First-principles data

We ran PBEsol on hexagonal Zr5Sn3 (10-12) (P63/mcm) and found that its surface energy is 1.7 J/m2.
We ran r²SCAN on tetragonal MnNi6Al (P4/mmm) and found that its net moment is 0.8 μB/atom. In experiments on Mn0.5Al0.5Ni3 (alloy, Pm-3m), the saturation moment per atom is 0.465 μB (Spontaneous magnetisation extrapolated to 0 K).
We ran r²SCAN on the (010) surface of FeAsS (P21/c) (no spin) and found that its surface energy is 1.3 J/m2.
When orthorhombic Mn6SiB2 (Immm) is calculated with r²SCAN, the shear modulus is 119 GPa and the Young's modulus is 280 GPa.
When DyNiGa (Pnma) is calculated with r²SCAN, the density is 9.16 g/cm³, the energy above competing phases is -36 meV/atom and the states at Fermi level is 0.57 per eV per atom.
We ran r²SCAN on the (010) facet of orthorhombic calcium ferrate(IV) (Pnma) and found that its surface energy is 1.2 J/m2.
We ran r2SCAN+U on monoclinic Li2CrF6 (P21/c) and found that its shear modulus is 32 GPa and its Young's modulus is 82 GPa.
We ran r²SCAN on Fe14CoAl (Cmmm) and found that its largest atomic moment is 2.83 μB, its magnetisation is 2.37 T, its size of the spin polarisation at Fermi level is 37 % and its lead of parallel spins over the best other order is 95 meV per magnetic atom.
We ran r²SCAN on monoclinic Fe3Ni8 (C2/m) and found that its largest atomic moment is 3.12 μB, its magnetisation is 1.41 T, its size of the spin polarisation at Fermi level is 66 % and its lead of parallel spins over the best other order is 39.4 meV per magnetic atom.
When MgNi4O8 (R-3m) is calculated with HSE06, the volume is 10 Å³/atom.
We ran r²SCAN on orthorhombic Pr2RhB10 (Pbam) and found that its density is 5.89 g/cm³, its energy above competing phases is -27 meV/atom and its states at Fermi level is 0.16 per eV per atom.
When tetragonal Li2AgAsS4 (I-42m) is calculated with HSE06, the calculated least direct gap is 2.96 eV.
When orthorhombic MnCoCuGe2 (Pmma) is calculated with PBEsol, the shear modulus is 88 GPa and the Young's modulus is 223 GPa.
We ran r²SCAN on tetragonal MnFe3Ge8 (P4/mmm) and found that its net moment is 0.0 μB/atom.
When ZnGa2GeAs4 (I-42m) is calculated with r²SCAN, the density is 5.29 g/cm³, the energy above competing phases is 1 meV/atom and the cohesive energy is 3.15 eV/atom.
We ran HSE06 on orthorhombic ruthenium tetraboride (Pmmn) and found that its calculated band gap is 0.0 eV.
We ran r2SCAN+D4 on dimorphite (tetraarsenic trisulfide) (Pnma) and found that its calculated least direct gap is 2.37 eV.
When Ti2CS MAX phase is calculated with r²SCAN, the energy of formation is -1.4 eV/atom.
We ran r²SCAN on rhombohedral potassium strontium sulfate (R-3m) and found that its density is 3.32 g/cm³, its energy above competing phases is -10 meV/atom and its cohesive energy is 4.70 eV/atom. Experiment gives it a density of 3.32 g/cm³ (kalistrontite, from X-ray cell).
We ran r²SCAN on Zr5CuBi3 (P63/mcm) and found that its shear modulus is 62 GPa and its Young's modulus is 158 GPa.
We ran G0W0 from r2SCAN on orthorhombic potassium ethanedioate (Pbam) and found that its calculated least direct gap by G0W0 with spin-orbit coupling is 6.68 eV and its calculated excess of the least direct gap over the band gap by G0W0 with spin-orbit coupling is 0.00 eV.
We ran r2SCAN+U on monoclinic TiVO4 (P2/c) and found that its net moment is 0.2 μB/atom.
When tetragonal NbRh4Pt4 (211) (I4/mmm) is calculated with r²SCAN, the surface energy is 2.5 J/m2.
When triclinic NaC3H10P2O7N·H2O (P-1) is calculated with diffusion Monte Carlo on cohesion (with LDA's fixed nodes, against r2SCAN+rVV10), the correction by diffusion Monte Carlo to the cohesive energy is -0.07 eV per atom.
When orthorhombic ReCoBe (112) (Imma) is calculated with r²SCAN, the surface energy is 3.2 J/m2.
When ScNi5 (F-43m) is calculated with r²SCAN, the density is 7.69 g/cm³, the energy above competing phases is 41 meV/atom, the cohesive energy is 4.78 eV/atom and the states at Fermi level is 1.06 per eV per atom.
We ran r2SCAN+U fit to orders, Monte Carlo on monoclinic iron monoxide (C2/c) (transition: Néel) (remark: from a model that lacks a coupling along its rows) and found that its Néel temperature by the fit to orders is 258 K. Experimentally, FeO (Fm-3m) has a Néel temperature of 198 K (bulk).
When orthorhombic aluminium oxide (211) (Pbcn) is calculated with r²SCAN, the surface energy is 1.8 J/m2. In experiments on Al2O3 (phase not stated), the mean surface energy is 0.905 J/m² (polycrystal).
We ran r²SCAN on TiCrC2 (R-3m) and found that its volume is 9 Å³/atom.
When PbY4N3 (P63/mmc) is calculated with r²SCAN, the volume is 18 Å³/atom.
We ran r²SCAN on CrVO4-type indium orthophosphate and found that its density is 4.78 g/cm³, its energy above competing phases is -60 meV/atom and its cohesive energy is 5.11 eV/atom. In experiments on it, the density is 4.9 g/cm³.
We ran rev-vdW-DF2 on trigonal Sb3Te2S (P-3m1) and found that its energy of formation is -0.1 eV/atom.